Simulation summary

With r²SCAN+D3, we obtain for Ruddlesden–Popper Sr3Ti2O7 (space group #139) a mean atomic volume of 12.8 Å^3/atom. When it is measured, the volume is 12.92 Å³/atom (diffraction). Calculations on Cr5B3 (space group #140) with rVV10 yield a local spin moment on Cr of 0.00 μ_B. With OFR2, we obtain for ZrSeS (space group #156) a formation enthalpy of -1.58 eV per atom. Calculations on C14 ScFe2 (space group P63/mmc) with r2SCAN yield a local spin moment on Sc of 0.73 μ_B and a local spin moment on Fe of 2.49 μ_B. Calculations on NaInSe2 (space group R-3m) with PBE0 yield a theoretical minimum direct band gap of 2.78 eV. With vdW-DF-cx, we obtain for cubic GaMo4S8 a formation enthalpy of -0.87 eV per atom. Calculations on columbite CaNb2O6 (at the r²SCAN equilibrium geometry) with HISS yield a theoretical minimum direct band gap of 6.21 eV. With PBE0, we obtain for cubic SiP2O7 (space group #205) (remark: the highest of several) an ω_LO(Γ) of 1364 1/cm. Calculations on α-Cr2O3 with optB86b-vdW yield an aggregate shear modulus of 98.8 GPa, an aggregate Young's modulus of 257 GPa, a polycrystalline Poisson's ratio ν of 0.301, an elastic stiffness c11 of 310 GPa, an elastic stiffness c12 of 136 GPa and an elastic stiffness c13 of 181 GPa. Measurements on it find a shear modulus of 123.2 GPa (α-Al2O3 type (trigonal), single crystal, 293 K, Hill average, ultrasonic pulse), a Young's modulus of 276 GPa (possibly elevated), a Poisson's ratio of 0.276 (α-Al2O3 type (trigonal), single crystal, 293 K, Hill average, ultrasonic pulse), a C11 of 374 GPa (single crystal), a C12 of 148 GPa (eskolaite, 298 K) and a C13 of 175 GPa (single crystal). Calculations on HgCdSBr (space group #65) with PBE yield an a-axis lattice constant of 9.767 Å, a b-axis length of 17.629 Å and a unit-cell edge length c of 5.455 Å. With optB88-vdW, we obtain for Tl2TeI6 (space group #14) an a-axis lattice constant of 7.783 Å, a b-axis length of 8.320 Å, a unit-cell edge length c of 13.710 Å and a lattice parameter β of 123.78 degrees. Experiment gives it a = 7.765, b = 8.174, c = 13.756 Å (X-ray powder diffraction, on the paper's own axes). Calculations on Pt with revPBE+D3 yield a mean atomic volume of 14.9 Å^3/atom. Experiment gives it a volume of 15.08 Å³/atom (diffraction).